| crystal | symmetry | system | lab value | theory | remark | workfunction [eV] |
|---|---|---|---|---|---|---|
| CoCu | P-6m2 | (11-20) surface, 4.9 Å film | - | PBE | - | 4.12 |
| ordered W₀.₅Mo₀.₅Te₂ | - | Bi_Te defect (next to 2 Mo and 1 W) in a sheet, site fraction 1/24 | - | BLYP | - | 4.54 |
| HfVO₄ | Cmmm, orthorhombic | (100) slab, thickness t = 9.8 Å | - | PBEsol | - | 6.26 |
| ordered NbAs₀.₅P₀.₅ | Imm2, orthorhombic | (100) slab, thickness t = 10.0 Å | - | PBEsol | - | 4.62 |
| TaWMo | Fmm2, orthorhombic | (100) slab, thickness t = 4.8 Å | - | PBEsol | - | 4.09 |
| ThCr2Si2-type LaCo₂P₂ | - | (101) slab, thickness t = 10.6 Å | - | PBEsol | - | 4.50 |
| RhNiAs | P4/nmm | (100) surface, 3.6 Å film | - | LDA | - | 4.87 |
| La₃Ga | Pm3̄m, cubic | (111) slab, thickness t = 11.4 Å | - | PBE | - | 2.98 |
| TaVN2 | P-6m2 | (11-20) surface, 4.3 Å film | - | PBEsol | - | 3.70 |
| NbMoCr₂N₂ | P4mm, tetragonal | (110) slab, thickness t = 6.4 Å | - | PBE | doubtful | 3.99 |
| MnFe₂Ni₃ | Pmmm, orthorhombic | (110) slab, thickness t = 6.1 Å | - | PBEsol | - | 4.89 |
| ZrSnS₂Se₂ | Pm, monoclinic | two-dimensional crystal, 2-layer slab | - | PBE+D3(BJ) | doubtful | 5.99 |
| BeOs2Si | Fm-3m | (110) surface, 4.1 Å film | - | PBEsol | - | 5.17 |
| FeB-type TiSi | Pnma, orthorhombic | (001) slab, thickness t = 10.0 Å | - | PBE | - | 4.08 |
| ordered Sc₀.₅In₀.₅N | - | (110)-oriented slab, approximately 9 Å thick, {100} in cubic notation, with gallium replacing the outermost scandium | - | PBE | - | 4.49 |
| HfVS₄ | P2/m, monoclinic | two-dimensional crystal, 2-layer slab | - | PBE+D3(BJ) | - | 5.86 |
| MgHg₂ | I4/mmm, tetragonal | (001) slab, thickness t = 8.8 Å | - | PBE | - | 4.13 |
| Ru | - | (101̄0) slab, thickness t = 11.6 Å | work function = 4.6 eV (single crystal, (10-10) face, recommended from several methods) | r2SCAN | - | 4.80 |
| PtSeTe | - | sheet | - | LDA | doubtful | 5.27 |
| Cu₃Al₄ | C2/m, monoclinic | (100) slab, thickness t = 8.8 Å | - | PBE | - | 4.32 |
| Nb₂TeSSe₂ | - | two-dimensional crystal | - | LDA | doubtful | 5.21 |
| TaMnGe₄ | C2/m, monoclinic | (100) slab, thickness t = 12.4 Å | - | PBEsol | - | 4.59 |
| cubic TiC | - | (001) slab, thickness t = 6.4 Å | work function = 3.8 eV ((001) face, experiment quoted from Oshima et al.) | revPBE | - | 4.29 |
| Mn₂CoNiP₂ | P2₁/m, monoclinic | (010) slab, thickness t = 6.8 Å | - | PBEsol | - | 4.67 |
| TaRuO₄ | Cmmm, orthorhombic | (100) slab, thickness t = 9.6 Å | - | LDA | - | 4.84 |
| graphite (C) | P63/mmc | sheet, 3 layers | C (graphene, P63/mmc): work function = 4.6 eV (monolayer) | rVV10 | - | 4.33 |
| CoNiAl₂ | P4/mmm, tetragonal | (110) slab, thickness t = 8.2 Å | - | PBE | - | 4.80 |
| AlVTe₄ | P2/m, monoclinic | two-dimensional crystal, 1 layer thick | - | PBE+D3(BJ) | - | 4.90 |
| CaF2-type CoSi₂ | - | (110) slab, thickness t = 3.8 Å | CoSi2 (Fm-3m): work function = 4.4 eV | rev-vdW-DF2 | - | 5.02 |
| CoPt | - | (110)-oriented slab, t ≈ 11 Å, outermost Pt atoms replaced with Pd | - | PBE | - | 4.73 |
| WSi₂ | - | (001)-oriented slab, t ≈ 12 Å, outermost Si atoms replaced with Ge | - | SCAN | - | 4.65 |
| ordered PtS₀.₅Te₀.₅ | R3m, rhombohedral | two-dimensional crystal, 3-layer slab | - | PBE | doubtful | 4.61 |